crystal & space group & case & functional & V/N [Å3/atom] & measured \\
\hline
Lu2RhCoC2 & Pmmm, No. 47 & -0.75% equibiaxial strain in (100) & PET-OMat-S (machine-learned potential) & 15 & - \\
Ge5Si & Imm2, No. 44 & uniaxial strain ∥ [100]: -3% & Tersoff (force field) & 22 & - \\
anatase (titania) & - & +1% equibiaxial strain in (110) & PET-OMAD-S (machine-learned potential) & 11 & unstrained TiO2 (I41/amd): volume = 11.17 Å³/atom (diffraction) \\
delafossite CuYO2 & R-3m & - & PET-MAD-S 1.6 (machine-learned potential) & 15 & - \\
ZrSiC2 & P63mc & +1% biaxial strain in the (0001) plane & PET-OMat-S+D3(BJ) (machine-learned potential) & 13 & - \\
BiIn3O6 & R3, No. 146 & +2% equibiaxial strain in (0001) & MACE-MPA-0 (machine-learned potential) & 14 & - \\
Hf3InN4 & Pm-3m, No. 221 & - & SevenNet-l3i5 (machine-learned potential) & 12 & - \\
rock-salt YS & Fm-3m & at 1.5 GPa & PET-OMAD-S (machine-learned potential) & 20 & YS (Fm-3m) at ambient pressure: volume = 20.65 Å³/atom (diffraction) \\
Ga2Al3PSb4 & R3m & - & PBEsol & 27 & - \\
Co2NiSi6 & I4/mmm, No. 139 & -2.4% equibiaxial strain in (001) & PBEsol & 12 & - \\
ZnP4 & P41212 & -2.4% uniaxial strain along [100] & MACE-MPA-0 (machine-learned potential) & 18 & - \\
CaBi2Pb & P4/mmm, No. 123 & - & TPSS & 31 & - \\
tetradymite-type Sb2SeTe2 & R-3m, No. 166 & - & r2SCAN+D3(BJ) & 31 & volume = 30.32 Å³/atom (302 K, diffraction) \\
Ta3TiP4 & Pm-3m, No. 221 & - & PBE & 16 & - \\
rhombohedral Bi & R-3m & - & PBEsol & 34 & volume = 34.99 Å³/atom (4 K, diffraction) \\
GaAl3N4 & P-43m, No. 215 & +2% equibiaxial strain in (001) & PBE & 11 & - \\
Pb3ZnS3Se & Pm, No. 6 & - & r2SCAN & 31 & - \\
NbSi4C5 & P3m1, No. 156 & - & PBE & 11 & - \\
24R-silicon carbide & - & - & Tersoff (force field) & 10 & volume = 10.37 Å³/atom (24-layer polytype, diffraction) \\
Mg3CdZn2O6 & P3m1, No. 156 & pressure: 5 GPa & PET-OMat-S+D3(BJ) (machine-learned potential) & 10 & - \\
Pd2TeSe3 & P21 & +0.8% biaxial strain in the (010) plane & MACE-MPA-0 (machine-learned potential) & 22 & - \\
Fe7Co & Im-3m, No. 229 & +2% equibiaxial strain in (001) & SevenNet-l3i5 (machine-learned potential) & 12 & - \\
Ni3C & Pnma & +1.2% uniaxial strain along [001] & PBEsol & 9 & - \\
PtPd3Ge4 & Pm, No. 6 & -1% equibiaxial strain in (001) & MACE-MPA-0 (machine-learned potential) & 16 & - \\
TiNbN2 & P4/mmm, No. 123 & uniaxial strain ∥ [001]: +0.8% & PBEsol & 10 & - \\
A15 Ti3Ir & Pm-3n & - & r2SCAN & 16 & volume = 15.71 Å³/atom (diffraction) \\
HfTiTe4 & P-3m1 & -1.5% uniaxial strain along [11-20] & PBE+D3(BJ) & 27 & - \\
WReO6 & Cmmm, No. 65 & - & r2SCAN & 15 & - \\
LiMgNiF6 & P-31c, No. 163 & - & PBE+U & 11 & - \\
CdCuO2 & P3m1, No. 156 & - & PBEsol & 13 & - \\
TaMoN2 & P63/mmc & -1.5% biaxial strain in the (10-10) plane & r2SCAN & 10 & - \\
SbInSe2Te & R3m, No. 160 & - & SevenNet-l3i5+D3(BJ) (machine-learned potential) & 27 & - \\